crystal; space group; case; theory; remark; bulk modulus [GPa]; experiment
NaSi5; P-42_1m; -; PET-OMat-S (machine-learned potential); -; 69; -
boron phosphide; R-3m; -; DFT-LDA; -; 173; BP (F-43m): bulk modulus 173 GPa
Pd4InBi; P-6m2; -; PET-OMat-S (machine-learned potential); -; 117; -
InGaP2; P-4m2; on the lattice of InGaAs2; GGA-PBEsol; doubtful; 39; -
face-centered cubic rhodium; -; -; GFN1-xTB (tight binding); -; 194; bulk modulus 282 GPa (fcc)
face-centered cubic Pm; -; -; r²SCAN; -; 35; Pm (P63/mmc): bulk modulus 38 GPa (298 K)
MoSb; Pm-3m; -; vdW-DF-cx; -; 176; -
rocksalt tin monosulfide; Fm-3m; -; r²SCAN; -; 61; SnS (Pnma): bulk modulus 36.6 GPa (synchrotron powder XRD under pressure)